| compound | symmetry | theory | remark | result | lab value |
|---|---|---|---|---|---|
| diamond-cubic Ge | - | r2SCAN | from a repeat of the vibrations alone | transverse optical phonon frequency at the Γ point 298 cm-1; zone-center LO phonon frequency 298 cm-1 | zone-centre TO phonon 298 cm⁻¹ (diamond, 300 K, Raman phonon), zone-centre LO phonon 298 cm⁻¹ (diamond, 290 K) |
| Ba2YInTe5 | Cmc21, no. 36 | PBEsol | - | E_f -1.31 eV/atom | - |
| beta-PbF2 | - | PBEsol, Reuss's bound at 300 K, on the crystal relaxed again in that | - | bulk elastic modulus 67 GPa | bulk modulus 61 GPa (fluorite, mean cation polyhedral modulus, equals crystal's by symmetry) |
| chalcopyrite CuGaTe2 | I-42d, no. 122 | vdW-DF-cx | - | unit-cell parameter a 6.018 Å; lattice parameter c 12.010 Å | a = 6.013, c = 11.92 Å (chalcopyrite) |
| ceria (CeO2) | - | r2SCAN+rVV10 | - | cohesive energy 7.12 eV/atom | - |
| hauerite (MnS2) | - | PBE+D3 | - | Mn spin moment 1.02 μ_B | ordered moment 5 μB (for Mn, 4.2 K) |
| ZrS3 | P21/m, no. 11 | HSE06+D3 | - | E_f -1.44 eV/atom | formation enthalpy -619.8 kJ/mol, or -1.606 eV/atom (powder, assessed value from Chemical Thermodynamics of Zirconium) |
| sylvanite (AgAuTe4) | - | revPBE+D3 | without LO-TO splitting | maximum zone-center phonon frequency (no LO-TO splitting) 172 cm-1 | highest zone-centre phonon 158 cm⁻¹ (300 K, polarized Raman) |
| blue bronze K3Mo10O30 | - | SCAN | - | E_f -2.17 eV/atom | - |
| ZrB12 | Fm-3m | PBE | - | elastic stiffness constant C33 435 GPa; elastic stiffness constant C44 253 GPa; elastic stiffness constant C66 253 GPa | C44 265 GPa (low-temperature measurement) |
| ThRh3 | Pm-3m, no. 221 | rev-vdW-DF2 | - | unit-cell parameter a 4.106 Å | a = 4.139 Å (diffraction) |
| Rb4Ge(P2S6)2 | C2/c, no. 15 | vdW-DF-cx | - | E_f -0.71 eV/atom | - |